DFT results

| compound | space group | system | method | remark | result | experiment |
|---|---|---|---|---|---|---|
| zinc-blende cadmium(II) selenide | - | - | PBEsol | - | calculated energy band gap 0.48 eV | band gap = 1.7 eV (sphalerite, 300 K, direct) |
| SrAuP | P-6m2 | (11-20) surface, 4.3 Å film | HSE06 | - | calculated energy band gap 1.13 eV | - |
| NaGaTe2 | I-42d | Bi substituting for Te, 1 in 16 | PBEsol | - | calculated largest gap near EF 0.760 eV; calculated E_LUMO − E_HOMO 0.050 eV | - |
| orthorhombic La3Ag3Ga6Al2In | F222, no. 22 | - | PBEsol | - | density of electronic states g(E) within roughly 0.4 eV on either side of the Fermi level 0.278 states/eV per atom; alloy formation enthalpy from the I-4m2 parent compounds LaAgGa2Al and LaAgGa2In 0.072 meV atom⁻¹ | - |
| tetragonal Ca5Bi2O2 | P4/mmm, no. 123 | - | PBEsol | - | bulk modulus K 55 GPa | - |
| wurtzite AlN | P63mc | Pt substituting for Al, 1 in 36 | GW (G0W0 from r2SCAN) | - | calculated E_LUMO − E_HOMO 2.145 eV | - |
| tetragonal SrZnBiSb | I4/mmm, no. 139 | - | PBEsol | without LO-TO splitting | top zone-centre optical mode 173 cm-1 | - |
| monoclinic Mg12W6O29N | Cm, no. 8 | - | optB86b-vdW | - | largest local spin magnetic moment μ_spin 0.496 μB | - |
| rhombohedral Cd4STe3 | R3m, no. 160 | point defect V_Te× (site 1 of 3), 32-atom cell | WC | - | calculated largest gap near EF 0.336 eV; calculated E_LUMO − E_HOMO 0.336 eV | - |
| tetragonal TiGaAl | I41/amd, no. 141 | - | r2SCAN | - | lattice parameter along the a axis 3.941 Å; lattice parameter c 24.07 Å | - |
| monoclinic CuBSe2 | C2/m, no. 12 | point defect P_Se (3-fold site), 1 in 16 | PBEsol | - | density of electronic states g(E) within roughly 0.4 eV on either side of the Fermi level 0.271 states/eV per atom | - |
| orthorhombic LiCNS | Pnma, no. 62 | (010) surface plane, 7.3 Å film | PBEsol+D3(BJ) | doubtful: it includes the strain energy of another functional's geometry | specific surface energy 0.42 J/m^2 | - |
| orthorhombic Cu3NiO4 | Fmmm, no. 69 | - | r2SCAN+rVV10 | - | formation energy from the elements -0.87 eV/atom | - |
| tetragonal BaTeSe2 | P4mm, no. 99 | - | PBEsol | - | density of electronic states g(E) within roughly 0.4 eV on either side of the Fermi level 0.249 states/eV per atom | - |
| hexagonal RhAl6Ge2 | P-62m, no. 189 | (10-10) surface plane, 5.8 Å film | PBEsol+DMFT | - | maximum long-time d-shell magnetic moment in the paramagnetic phase 0.041 μB; largest instantaneous d-shell moment m_inst 1.103 μB; QP mass enhancement 1.010 | - |
| orthorhombic Mn (elemental manganese) | Cmcm, no. 63 | point defect B_i×, 24-atom cell, from the pure elements | LDA | doubtful: it includes the strain energy of another functional's geometry | E_form 0.25 eV | - |
| NbMo6 | R-3 | (10-10) surface, 6.8 Å film | PBEsol | - | specific surface energy 3.31 J/m^2 | - |
| triclinic Al3Ga5N4P4 | P1, no. 1 | - | HSE06 | - | alloy formation enthalpy from the Cm parent compounds Ga2NP and Al2NP 17.63 meV atom⁻¹ | - |
| Nb4AlC3 MAX phase | - | - | r2SCAN | - | lattice parameter along the a axis 3.142 Å; lattice parameter c 24.27 Å | a = 3.123, c = 24.109 Å (413 MAX phase) |
| monoclinic NiSn6Bi | C2/m, no. 12 | - | r2SCAN+rVV10 | - | calculated energy band gap 0.00 eV | - |
| AgHgSBr | Pmma | As substituting for S, 1 in 8 | MS-B86bl | doubtful: it includes the strain energy of another functional's geometry | energy of substitution 0.81 eV | - |
| hexagonal Sc3O | P63/mcm, no. 193 | - | PBEsol | - | density of electronic states g(E) within roughly 0.4 eV on either side of the Fermi level 1.071 states/eV per atom | - |
| tetragonal PuOCl (plutonium oxide chloride) | P4/nmm, no. 129 | (100) surface plane, 5.9 Å film | r2SCAN | - | total magnetic moment per atom 1.67 μ_B/atom | - |
| tetragonal ScNi4As2 | P42/mnm, no. 136 | point defect Zr_Sc, 1 in 4 | r2SCAN+rVV10 | - | density of electronic states g(E) within roughly 0.4 eV on either side of the Fermi level 0.693 states/eV per atom | - |
| cubic Mn2IrSi | F-43m, no. 216 | - | PBEsol | - | lattice parameter along the a axis 5.762 Å | - |
| La2BiTe | I41/amd | (101) surface, 11.6 Å film | HSE06 | - | E_vac − EF 3.20 eV | - |
| monoclinic SrTiVO5 | C2/c, no. 15 | - | r2SCAN+D3(BJ)-ATM | - | density of electronic states g(E) within roughly 0.4 eV on either side of the Fermi level 0.215 states/eV per atom; spin polarization near the Fermi level 88.46 %; largest local spin magnetic moment μ_spin 0.703 μB | - |
| rhombohedral SrInB2O6 | R-3, no. 148 | point defect O_i×, 40-atom cell | LDA | doubtful: the average over energy may be far from the value at the Fermi level itself, and can even change the other way | density of electronic states g(E) within roughly 0.4 eV on either side of the Fermi level 0.470 states/eV per atom | - |
| Co2Hf3Si4 | C2/m | - | rMS-RPBEl | - | density of electronic states g(E) within roughly 0.4 eV on either side of the Fermi level 0.546 states/eV per atom | - |
| trigonal LiBaInCl6 | P312, no. 149 | (11-20) surface plane, 6.6 Å film | r2SCAN | - | conduction band minimum below the vacuum level 3.87 eV | - |
| tetragonal Ca2Pd4PAs3 | P-4m2, no. 115 | - | PBEsol | - | density of electronic states g(E) within roughly 0.4 eV on either side of the Fermi level 0.452 states/eV per atom | - |
| monoclinic La3Ni4Ga2 | C2/m, no. 12 | - | PBEsol | - | volume per atom 18.9 Å3/atom | volume = 19.89 Å³/atom (diffraction) |